DFT results

In the lab, SbSeI (Pnma) shows a formation enthalpy of -22.3 kcal/mol (vapour pressure measurement).
Task: estimate the r2SCAN+D3(BJ) result for SbSeI (P63mc).
Answer: formation energy per atom -0.44 eV per atom

Q: What does WC give for InBi (P4/nmm)?
A: The N(E) within ~0.2 eV of EF is 0.267 states/eV per atom and the average Fermi velocity is 6.655 10⁵ m/s.

Task: estimate the r2SCAN+D3(BJ) result for Mg₂ScNbO₆ (R3).
Answer: mean high-frequency relative permittivity 4.196, mean long-wavelength refractive index 2.048 and refractive index difference ne − no -0.041

Task: estimate the DFT-PBEsol result for Li₂CaSi (F4̄3m) (remark: doubtful).
Answer: static dielectric constant κ 29.4

Experimentally, unstrained Na3Sb (P63/mmc) has a volume of 29.48 Å³/atom (diffraction).
Q: What does TPSS give for cubic Na₃Sb (+1% [001] uniaxial strain)?
A: The average volume per atom is 26.7 A^3/atom.

Q: What does DFT-PBEsol give for GaInNAs (Pmn2₁) (remark: without LO-TO splitting)?
A: The maximum zone-center phonon frequency (no LO-TO splitting) is 565 1/cm.

Task: estimate the DFT (r2SCAN) result for Hf₃TaN₃ (R3m) (fixed Hf₃ZrN₃ cell).
Answer: mean nearest-neighbor separation 2.240 angstrom and mean Ta-site bond distance (CN = 6) 2.216 angstrom

Q: What does HISS give for YAuP (P-6m2)?
A: The c13 is 65.19 GPa, the c33 is 146.4 GPa, the c44 is 60.35 GPa, the Poisson's ratio from the Hill-averaged bulk and shear moduli is 0.306, the speed of sound (longitudinal, polycrystalline) is 4.554 km/s and the transverse sound velocity vt of the polycrystalline aggregate is 2.406 km/s.

Task: estimate the DFT (r2SCAN) result for Hf₂Ta₃Rh (R3̄m).
Answer: formation energy per atom -0.31 eV per atom

Task: estimate the DFT-PBEsol result for KNa₂Ag₃SbP (R3m).
Answer: direction-averaged hole mass mh (harmonic mean) 0.225 m_e

Task: estimate the DFT-PBEsol result for Pd₄Zn₂CdSn (P4/mmm).
Answer: computed VBM–CBM gap 0.00 eV

Task: estimate the DFT (r2SCAN) result for Ta₂Nb₂CN (P3m1).
Answer: length of lattice vector a 3.116 angstrom, unit-cell parameter c 9.793 angstrom, crystallographic density Dx 11.57 g/cm3, mean nearest-neighbor separation 2.179 angstrom, minimum first-shell distance around C 2.184 angstrom and longest C bond length in the first coordination shell 2.198 angstrom

Task: estimate the DFT-PBEsol result for CaVO₂ (R3̄m) (remark: not the ground state).
Answer: net magnetization 0.65 Bohr magnetons per atom

Q: What does DFT (r2SCAN) give for SrAlSi (Cmcm) (fixed CaAlSi cell)?
A: The N(E) within ~0.2 eV of EF is 0.477 states/eV per atom, the unscreened plasma energy averaged over polarisation directions is 4.392 eV and the direction-averaged ρλ is 15.88 10⁻¹⁶ Ω m².

Q: What does r2SCAN+SOC give for ScMoC2 (P63/mmc)?
A: The N(E) within ~0.2 eV of EF is 0.624 states/eV per atom.

Task: estimate the DFT-PBEsol result for ordered SrSe₀.₂₅Te₀.₇₅ (Cmmm) (remark: without LO-TO splitting).
Answer: maximum zone-center phonon frequency (no LO-TO splitting) 159 1/cm

Task: estimate the DFT-PBEsol result for GaAl₃As₂Sb₂ (P3m1).
Answer: average volume per atom 25.9 A^3/atom

Task: estimate the PET-OMat-S (machine-learned potential) result for HfTiNi₃W (R3m).
Answer: bulk modulus 168 GPa

Measurements on TiSe2 (P-3m1) find a volume of 21.80 Å³/atom (diffraction).
Q: What does DFT-PBEsol give for TiSe2 (P21/c)?
A: The average volume per atom is 20.1 A^3/atom.

Q: What does DFT-PBEsol give for Sb₂Ga₂Al₃As₇ (R3m)?
A: The average volume per atom is 25.4 A^3/atom.

Q: What does PET-OMat-S (machine-learned potential) give for Ti6Al2P (P-62m)?
A: The average volume per atom is 16.4 A^3/atom.

Task: estimate the DFT-PBEsol result for Zn3S2Te (I-4m2).
Answer: c33 88.31 GPa, c44 38.14 GPa, Poisson's ratio from the Hill-averaged bulk and shear moduli 0.310, speed of sound (longitudinal, polycrystalline) 4.654 km/s, transverse sound velocity vt of the polycrystalline aggregate 2.444 km/s and θD from elastic constants 290.7 K

Q: What does DFT (r2SCAN) give for CaYCuSe₃ (Cmcm) (remark: without LO-TO splitting)?
A: The maximum zone-center phonon frequency (no LO-TO splitting) is 219 1/cm.

Q: What does SevenNet-l3i5+D3(BJ) (machine-learned potential) give for NbS₂F₂ (P1̄)?
A: The formation energy per atom is -1.89 eV per atom.

Q: What does rSCAN give for Cs₂NaCdF₆ (Fm3̄m) (biaxial ε∥ = +2.4%, (001) plane)?
A: The computed VBM–CBM gap is 0.00 eV.

Task: estimate the SevenNet-l3i5 (machine-learned potential) result for Ta₅W (P3̄m1) (P = 8 GPa).
Answer: average volume per atom 17.4 A^3/atom

Q: What does DFT (r2SCAN) give for rutile SnO₂ (+2.4% [100] uniaxial strain)?
A: The elastic strain energy is 2.786 meV atom⁻¹ and the uniaxial stress (tension positive) is 3.129 GPa.

Task: estimate the r2SCAN+rVV10 result for GaSb₃Se₄Te₂ (R3m) (biaxial ε∥ = +0.8%, (0001) plane).
Answer: average volume per atom 27.6 A^3/atom

When unstrained MoO3 (Pnma) is measured, the electronic permittivity is 5 (300 K, average over directions) and the refractive index is 2.3.
Q: What does HLE16 give for MoO3 (P63) (+2.4% biaxial strain in the (10-10) plane)?
A: The mean high-frequency relative permittivity is 5.419 and the mean long-wavelength refractive index is 2.328.

Task: estimate the DFT-PBEsol result for RbMgH₂F (P4/mmm).
Answer: average volume per atom 13.4 A^3/atom

Q: What does PBEsol+DMFT give for Hf4RhCd (P4/mmm)?
A: The largest persistent d-electron local moment in the paramagnet is 0.061 Bohr magnetons, the maximum instantaneous local moment of a d shell is 1.223 Bohr magnetons and the quasi-particle mass in units of the bare band mass is 1.022.

Task: estimate the Stillinger-Weber (force field) result for ordered Hg₀.₅Zn₀.₅S (Cm) (remark: without LO-TO splitting).
Answer: maximum zone-center phonon frequency (no LO-TO splitting) 448 1/cm